Simulation summary

According to HSE06@PBE, AgGeLiO3 [Pmm2, no. 25] (+0.5% uniaxial strain parallel to [001]) has a calculated minimum direct energy gap of 2.532 eV. Experimentally, PbHfO3 (perovskite, Pbam) has a band gap of 3.4 eV (optical measurement). According to HSEsol, cubic perovskite lead hafnium oxide (starting from the Pm-3m structure) has a calculated minimum direct energy gap of 3.439 eV. At the HSE06 hybrid DFT level, In3TeSeS [Cm] (+2% biaxial strain in the (100) plane) (remark: doubtful: the step to a band edge, which was taken from another method's bands, may not hold here) shows a calculated minimum direct energy gap of 0.993 eV. At the PW91 level, a two-dimensional crystal of Ge2S5SbSc (under an in-plane biaxial strain of +0.5%) shows a calculated minimum direct energy gap of 0.895 eV. According to PBE0@PBE, GeRb2S3 [C2/m, no. 12] (under biaxial strain of +1% in the (100) plane, other dimensions fixed) has a calculated minimum direct energy gap of 4.113 eV. At the GFN1-xTB (tight binding) level, Ge2Si [I-4m2, no. 119] (under biaxial strain of +2% in the (001) plane, other dimensions fixed) shows a calculated minimum direct energy gap of 0.356 eV. According to GLLB-SC, a two-dimensional crystal of Ga4S2SeTe has a calculated minimum direct energy gap of 2.449 eV. In experiments on Cs2NaInCl6 (Fm-3m), the optical gap is 4.9 eV (powder, UV-vis absorption). At the PBE0@PBE level, elpasolite cesium sodium indium chloride shows a calculated minimum direct energy gap of 5.083 eV. In experiments on unstrained LaAlO3 (R-3c), the band gap is 5.6 eV (single crystal, optical measurement). According to HSE06@PBE, cubic lanthanum aluminium oxide [Pm-3m, no. 221] (under uniaxial strain of -3% in the [001] direction, other dimensions fixed) has a calculated minimum direct energy gap of 5.112 eV. According to WC, AlAs3In2 [Pm, no. 6] (+2.4% uniaxial strain parallel to [100]) (remark: doubtful: the gap is so narrow that the bands may be crossed or inverted) has a calculated minimum direct energy gap of 0.036 eV. At the HSE06@PBE level, BrFKRb [Pmmm, no. 47] (2 GPa) shows a calculated minimum direct energy gap of 5.985 eV. According to r2SCAN meta-GGA, BaHf2O6Pb [Amm2, no. 38] has a calculated minimum direct energy gap of 4.398 eV. According to PBE0@PBE, Si2N2O [Cmc21] (-1% uniaxial strain along [100]) has a calculated minimum direct energy gap of 7.442 eV. Experimentally, GaP (P63mc) has a band gap of 2.19 eV (nanostructure, film, 10 K, photoluminescence excitation). At the HSE06@PBE level, wurtzite GaP [P63mc] shows a calculated minimum direct energy gap of 2.159 eV. In the lab, Sb2Se3 (Pnma) shows a smallest direct gap of 1.22 eV. At the HSE06 hybrid DFT level, Sb2Se3 (diantimony triselenide) [C2/m, no. 12] shows a calculated minimum direct energy gap of 1.087 eV. At the GLLB-SC level, Mg2GeSiN4 [P21] shows a calculated minimum direct energy gap of 5.813 eV. At the GGA-PBEsol level, GeO6Si2 [C222, no. 21] ((100)-plane biaxial strain: +2%) shows a calculated minimum direct energy gap of 4.223 eV. Experiment gives CdS (P63mc) a band gap of 2.5 eV (wurtzite, bulk). At the AM05 level, wurtzite CdS [P63mc] shows a calculated minimum direct energy gap of 1.185 eV. According to HSE06 hybrid DFT, ordered Cd0.5Zn0.5O [P3m1, no. 156] has a calculated minimum direct energy gap of 0.982 eV. According to GW (G₀W₀@LDA), ordered In0.5Sc0.5N [P3m1, no. 156] (at the lattice parameters of InAlN2) has a calculated minimum direct energy gap of 2.893 eV. According to PBE0, ordered Ge0.5Si0.5C [P-6m2, no. 187] has a calculated minimum direct energy gap of 3.114 eV. According to DFT-LDA, BaSrTe2O6 [Pm] (+3% biaxial strain in the (001) plane, other dimensions held) has a calculated minimum direct energy gap of 2.311 eV. According to GGA-PBE, Al4PAs3 [Pmm2] has a calculated minimum direct energy gap of 1.451 eV. In the lab, BN (hexagonal (layered), P63/mmc) shows a smallest direct gap of 6.42 eV (film, 300 K, photocurrent excitation spectroscopy). According to HSE06 hybrid DFT, BN (boron nitride) [P-6m2, no. 187] has a calculated minimum direct energy gap of 5.777 eV. According to PBE0@PBE, a sheet of Sb2Ge3O9 has a calculated minimum direct energy gap of 6.387 eV. According to GGA-PBE, Mg3Zn2O5 [R-3m] (+1.5% uniaxial strain along [0001]) has a calculated minimum direct energy gap of 2.137 eV. According to HSE06 hybrid DFT, BaO6PbTi2 [Pmm2, no. 25] ((100)-plane biaxial strain: +1.5%) has a calculated minimum direct energy gap of 4.072 eV. At the HSE06@PBE level, a sheet of HfZrS4 shows a calculated minimum direct energy gap of 2.085 eV. Measurements on ZnSe (P63mc) find a band gap of 2.8 eV (wurtzite). According to GGA-PBE, hexagonal zinc monoselenide has a calculated minimum direct energy gap of 1.274 eV. In the lab, In0.5Ga0.5N (alloy, wurtzite, P63mc) shows a band gap of 1.75 eV (film, 295 K, optical absorption). According to DFT-LDA, ordered In0.5Ga0.5N [Pmc2_1, no. 26] has a calculated minimum direct energy gap of 0.599 eV. At the GLLB-SC level, AlAsGa3P3 [Cm, no. 8] ((001)-plane biaxial strain: +1.6%) shows a calculated minimum direct energy gap of 2.164 eV. According to LDA+SOC, a two-dimensional crystal of ordered W0.5Mo0.5S2 has a calculated minimum direct energy gap of 1.630 eV.